We ran PBEsol on orthorhombic lutetium tantalate [Cmcm, No. 63] (on the lattice of LuVO4) (remark: without LO-TO splitting) and found that its top optical phonon is 909 cm-1.
When wurtzite zinc telluride is calculated with HSE06, the calculated band gap is 2.25 eV. In the lab, ZnTe (P63mc) shows a band gap of 2.3 eV (nanostructure, micro-photoluminescence of single nanowires at room temperature).
We ran rVV10 on rhombohedral SnNbHfS6 [R3, No. 146] and found that its lowest optical phonon at the zone centre (negative if imaginary) is 52.37 cm⁻¹.
When tetragonal ordered K0.5Na0.5InSi [P4mm, No. 99] is calculated with PBEsol (remark: doubtful), the density of states within about 0.2 eV of the Fermi level is 0.176 states/eV per atom.